Calculations on a neutral Pt-on-Mg antisite (10-fold site) in Mg4YPt5 (P4/mmm) (40-atom cell) with r2SCAN meta-GGA yield a D(E) averaged from about 0.4 eV below to about 0.4 eV above E_F of 0.320 states/eV per atom. Calculations on trigonal Y3Zn2Ag (P-3m1) with DFT (PBEsol) yield a D(E) averaged from about 0.4 eV below to about 0.4 eV above E_F of 0.929 states/eV per atom and an excess enthalpy over a mechanical mixture of Pm-3m YAg and Pm-3m YZn of 6.488 meV atom⁻¹. With HSE06 hybrid DFT, we obtain for tetragonal Sn4SeS4 (I4/m) (remark: doubtful: it includes the strain energy of another functional's geometry) an excess enthalpy over a mechanical mixture of I4/m Sn4S5 and I4/m Sn4Se5 of -2.656 meV atom⁻¹. Calculations on a neutral La vacancy in tetragonal La2AlSi2 (P4/mbm) (supercell of 30 atoms) with r2SCAN+D3(BJ) yield a D(E) averaged from about 0.4 eV below to about 0.4 eV above E_F of 0.394 states/eV per atom. With r2SCAN meta-GGA, we obtain for the (001) face of rock-salt lead polonide (16.4 Å thick film) an electron affinity χ of 3.92 eV. With DD-r2SCANH, we obtain for Na incorporated on the K sublattice in tetragonal ordered Rb0.5K0.5MgH3 (P4/mmm) (1 in every 4 substituted) a theoretical largest eigenvalue gap in the neighborhood of the Fermi level of 4.837 eV and a theoretical highest occupied to lowest unoccupied eigenvalue gap of 4.837 eV. Calculations on a neutral Cd vacancy (site 1 of 2) in rhombohedral Cd2Zn5Te7 (R3m) (supercell of 42 atoms) with r2SCAN meta-GGA yield an average outward displacement of the defect's nearest neighbors of -0.293 Å and a maximum host-atom displacement of 0.329 Å. With MACE-MPA-0 (machine-learned potential), we obtain for Fe incorporated on the Ti sublattice in beta-Ti3Au (1 in every 24 substituted) an energy of substitution of 0.50 eV. With DFT (PBEsol), we obtain for monoclinic Hg2Mg2BeSe3Te2 (Cm) a polycrystalline P-wave velocity of 3.466 km s⁻¹, a transverse acoustic velocity v_T in polycrystalline form of 1.688 km s⁻¹ and an elastic Debye temperature θ_D of 187.2 K. With DFT-LDA, we obtain for tetragonal cadmium diarsenide (CdAs2) (I4122) a theoretical highest occupied to lowest unoccupied eigenvalue gap of 0.113 eV. With mBEEF, we obtain for a neutral Au vacancy in tetragonal LaAuGa5 (P4/mmm) (supercell of 28 atoms) a D(E) averaged from about 0.4 eV below to about 0.4 eV above E_F of 0.421 states/eV per atom. Calculations on tetragonal Zr4NbC4 (I4/m) with PET-OMat-S (machine-learned potential) yield an elastic stiffness c44 of 120.6 GPa, an isotropic Poisson ratio (VRH) of 0.204, a polycrystalline P-wave velocity of 7.396 km s⁻¹, a transverse acoustic velocity v_T in polycrystalline form of 4.510 km s⁻¹ and an elastic Debye temperature θ_D of 614.5 K. With HSE06 hybrid DFT, we obtain for the (11-20) face of rhombohedral ordered Cd0.25Zn0.75Te (R3m) (8.7 Å thick film) a theoretical band gap E_g of 2.51 eV. With PBEsol+DMFT, we obtain for cubic VZn7 (Fm-3m) a maximum dynamically screened moment of a d shell in the paramagnetic state of 1.425 μB and an instantaneous d-shell moment (maximum over sites) of 2.461 μB. With DFT (PBEsol), we obtain for the (100) surface of Rb2HgGeSe4 (I-4) (3.9 Å film) an E_surf of 0.22 J/m2. Calculations on a neutral Pt vacancy (site 1 of 5) in tetragonal NbPt12Al3 (P4/mmm) (supercell of 32 atoms) with HISS yield a D(E) averaged from about 0.4 eV below to about 0.4 eV above E_F of 0.318 states/eV per atom. Calculations on a neutral As vacancy (site 4 of 5) in monoclinic ordered In0.625Al0.375P0.375As0.625 (Pm) (supercell size: 32 atoms, reference: pure elements) with r2SCAN meta-GGA yield a formation energy E_f of 3.78 eV. Calculations on the (001) face of orthorhombic CaPdIn2 (Cmcm) (11.6 Å thick film) with DFT (PBEsol) yield an E_surf of 1.16 J/m2. Calculations on trigonal Mg2Cd4S3Se3 (P3m1) with r2SCANh yield a theoretical largest eigenvalue gap in the neighborhood of the Fermi level of 2.133 eV and a theoretical highest occupied to lowest unoccupied eigenvalue gap of 2.133 eV. Calculations on the (10-10) face of rhombohedral AcOH (R-3m) (3.6 Å thick film) with HSE06 hybrid DFT yield a theoretical band gap E_g of 3.94 eV. With r2SCAN meta-GGA, we obtain for hexagonal ordered Mg2IrGe0.5Si0.5 (P-6m2) an a of 4.219 Å, a cell parameter along the c axis of 8.790 Å, a crystallographic density D_x of 7.137 g/cm^3, an average distance from each atom to its closest neighbor of 2.637 Å and a minimum nearest-neighbour distance of 2.436 Å. With PET-MAD-S 1.6 (machine-learned potential), we obtain for Re substituting for Ti in CaTi2O4 (Cmcm) (1 in 12) an energy of substitution of 5.54 eV. With r2SCAN+rVV10, we obtain for epsilon-molybdenum trioxide an a of 3.906 Å, a unit-cell edge length b of 3.677 Å and a cell parameter along the c axis of 7.072 Å. Experiment gives it a = 3.954, b = 3.687, c = 7.095 Å (on the paper's own axes). Calculations on Ge substituting for P (site 3 of 10) in BaSi7P10 (P1) (1 in 20) with DFT (PBEsol) (remark: doubtful: the moment doesn't fit the electron count, so bands are partly filled on this k-mesh) yield a total spin magnetic moment of the cell of 0.665 μB and a highest spin moment of any atom of 0.134 μB.